First-principles data

formula; symmetry; system; observed; functional; remark; theoretical VBM–CBM gap [eV]
Ga4SeS3; C2/m, monoclinic; -; -; HSE06+D3; -; 2.45
RbCrVCl6; -; (11-20)-oriented film, ca. 9 Å thick, outermost chlorine exchanged for bromine; -; HSE06; -; 0.43
SiGe; Fmmm, orthorhombic; -; Si0.5Ge0.5 (alloy, amorphous): optical gap = 1.43 eV (film, hydrogenated a-Si,Ge:H, about 50 at.% Ge, magnetron sputtered, Tauc plot); HSEsol; -; 0.44
LaPbO; P4/nmm, tetragonal; -; -; HSE06; -; 0.00
Sc2TiNbGe2 (001); P-4m2, tetragonal; d_slab = 14.6 Å; -; HSE06; -; 0.00
Au6Cu5; Immm, orthorhombic; -; -; BEEF-vdW; -; 0.00
RhAu4; -; (101) film, about 10 Å thick ({531} on the underlying cubic axes), with Pt for the outermost Au; -; HISS+SOC; -; 0.00
LaU3As4; Pm-3m, cubic; -; -; r2SCAN+SOC; -; 0.00
La2RhSn4; Amm2, orthorhombic; -; -; HISS; -; 0.00
Y2Hf2N3 (010); C2/m, monoclinic; d_slab = 6.7 Å; -; HISS; -; 0.00
monoclinic Cu2SiS3; -; -; band gap = 2.56 eV (powder); LDA; -; 1.52
half-Heusler ZrNiBi (110); -; d_slab = 4.4 Å; -; HSE06; -; 0.00
YHf4Ru5; P4/mmm, tetragonal; -; -; HSE06; -; 0.00
NaAlSe2 (100); I4/mcm, tetragonal; d_slab = 3.8 Å; -; HSE06; -; 3.70
LiGe2As3; Imm2, orthorhombic; -; -; HSE06; doubtful; 0.41
SrMgAl4; P6/mmm; (10-10) surface, 4.0 Å film; -; HSE06; -; 0.00